Task: estimate the WC result for theta-Al₂O₃.
Answer: V/N 9.5 A^3/atom
In the lab, Al2O3 (C2/m) shows a volume of 9.37 Å³/atom (diffraction).

Q: What does DFT (PBEsol) give for MnH₂ in I4/mmm (5 GPa) (remark: not the ground state)?
A: The V/N is 5.5 A^3/atom.

Q: What does DFT-LDA give for Cs₂TlCl₅ in I4mm?
A: The V/N is 32.0 A^3/atom.
Experimentally, Cs2TlCl5 (Pnma) has a volume of 32.49 Å³/atom (diffraction).

Task: estimate the LAK result for NaC in P6̄m2 (remark: doubtful: it includes the strain energy of another functional's geometry).
Answer: heat of formation 2.31 eV/atom
Measurements on NaC (I41/acd) find a formation enthalpy of 8.59 kJ/mol (at 298 K, from a table of selected values).